First-principles data

At the r2SCAN level, NiAs-type scandium monotelluride (P6_3/mmc, #194) (+1% equibiaxial strain in (11-20)) shows a (11-20) out-of-plane strain of -0.904 %.
According to EAM (force field), Zr2Co (I4/mcm, #140) (remark: doubtful: it relaxed to a cell whose proportions differ from the given one's by over 8%) has a mean atomic volume of 18.2 Å^3/atom. Experiment gives it a volume of 18.62 Å³/atom (diffraction).
At the B3LYP level, InGa5Sb6 (P3m1, #156) shows a computed bandgap of 0.60 eV.
According to PET-OMat-S (machine-learned potential), Al5N2P2As (R3m, #160) has a heat of formation of -0.58 eV atom⁻¹.
According to PBEsol, V2Nb4C3 (P-3m1) has a lowest zone-center optical phonon frequency (negative if imaginary) of 19.72 cm-1.
According to HSE06, BeCuAlSe3 (Cm, #8) has a computed direct gap Eg,dir of 2.438 eV.
At the mBEEF level, Pb3Sn3Se2Te4 (C2/m) (-1.5% biaxial strain in the (010) plane) shows a computed bandgap of 0.21 eV.
According to PBEsol+DMFT, Mo2AuC (P63/mmc) has a computed bandgap of 0.00 eV.
At the r2SCAN level, strontium titanium oxide (P2_1/m, #11) (-1.5% strain applied along the [001] axis) shows a longest Ti–X distance (X = first-shell neighbor) of 2.015 Å.
According to PBEsol, Tl2O6BrCl (R3m) has a heat of formation of -0.32 eV atom⁻¹.
At the r2SCAN level, Al3GaSb2Bi2 (Fmm2, #42) shows a mean atomic volume of 30.7 Å^3/atom.
According to SevenNet-0 (machine-learned potential), BaErB2O6 (R-3, #148) (remark: without LO-TO splitting) has an ω_max(Γ) of 1065 cm-1.
According to SevenNet-l3i5 (machine-learned potential), manganese disilicide (P4/mmm, #123) has a mean atomic volume of 13.0 Å^3/atom.
At the MACE-MPA-0 (machine-learned potential) level, MgHgS2 (Cm, #8) shows a lowest zone-center optical phonon frequency (negative if imaginary) of 27.71 cm-1.
According to r2SCAN, BaRh3Sn2 (P6/mmm, #191) has a direction-averaged Drude plasma frequency of 4.326 eV, an in-plane Drude plasma frequency of 2.818 eV, a bare c-axis plasma frequency ωp,c of 6.345 eV, a product of resistivity and electron mean free path, averaged over directions of 18.47 10⁻¹⁶ Ω m², an ab-plane ρ × λ of 33.71 10⁻¹⁶ Ω m² and a ρλ product along [001] of 9.703 10⁻¹⁶ Ω m².
According to SOGGA, FeAs2O (Pmc21) has a largest atomic spin magnetic moment of 3.099 μB.
At the PET-MAD-S 1.6 (machine-learned potential) level, ScZrSi2Bi2 (P4mm, #99) shows a single-crystal elastic constant C44 of 61.21 GPa, a ν (Hill average) of 0.240, a vL (polycrystal) of 4.370 km s⁻¹, an isotropic aggregate VS of 2.556 km s⁻¹ and a ΘD (elastic) of 301.4 K.
At the PET-MAD-S 1.6 (machine-learned potential) level, Zr3HfN2 (Amm2, #38) shows a bulk elastic modulus of 162 GPa.
At the PET-OMAD-S (machine-learned potential) level, Sc2SbTe (P4/mmm, #123) shows a bulk elastic modulus of 70 GPa.
At the SCAN+rVV10 level, AgInSn (Amm2, #38) (remark: doubtful: it includes the strain energy of another functional's geometry) shows a heat of formation of 0.03 eV atom⁻¹.
At the r2SCAN level, Ag3SnF7 (Cm, #8) shows a lowest zone-center optical phonon frequency (negative if imaginary) of 28.07 cm-1, a mean high-frequency relative permittivity of 2.981 and a zero-frequency electronic refractive index (directional average) of 1.726.
At the PBEsol level, In2Ga5Sb7 (R3m) shows a bulk elastic modulus of 48 GPa.
At the rev-vdW-DF2 level, stannite-type Ag2ZnGeS4 shows a hole effective mass mh* harmonically averaged over directions of 0.207 m_0.
At the MACE-MPA-0 (machine-learned potential) level, Ba2O2Te (C2/m, #12) shows a bulk elastic modulus of 46 GPa.
At the r2SCAN+D3(BJ) level, La4CuIn3 (Pmm2, #25) (+1% strain applied along the [010] axis) shows an average DOS within approximately ±0.2 eV of the Fermi level of 0.797 states/eV per atom, a strain energy of 0.357 meV per atom and a uniaxial stress (+ tensile, − compressive) of 0.387 GPa.
At the HSE06 level, stannite CZGS (under uniaxial strain of +2.4% in the [001] direction, other dimensions fixed) shows a mean NN distance of 2.290 Å, a minimum distance from S to its nearest neighbors of 2.254 Å and a longest S–X distance (X = first-shell neighbor) of 2.381 Å.
At the WC level, BGe2P (I-42d) shows a mean atomic volume of 16.8 Å^3/atom.
At the r2SCAN level, Cs2Bi2O5 (P1, #1) (remark: doubtful: this method may have relaxed the cell to another structure than the given one; without LO-TO splitting) shows an ω_max(Γ) of 610 cm-1.
According to PBEsol, ScZn3 (P6_3/mmc, #194) (fixed TiZn3 cell) has a room-temperature resistivity of 17.2 uOhm cm.
According to r2SCAN-L, HfV3C2N2 (P3m1, #156) has an average DOS within approximately ±0.2 eV of the Fermi level of 0.725 states/eV per atom.
According to PBEsol, Sn2GeSi (P-4m2, #115) (pressurized to 4 GPa) has a mean atomic volume of 26.1 Å^3/atom.
According to PBEsol, NaI2 (C2/m, #12) (remark: without LO-TO splitting) has an ω_max(Γ) of 173 cm-1.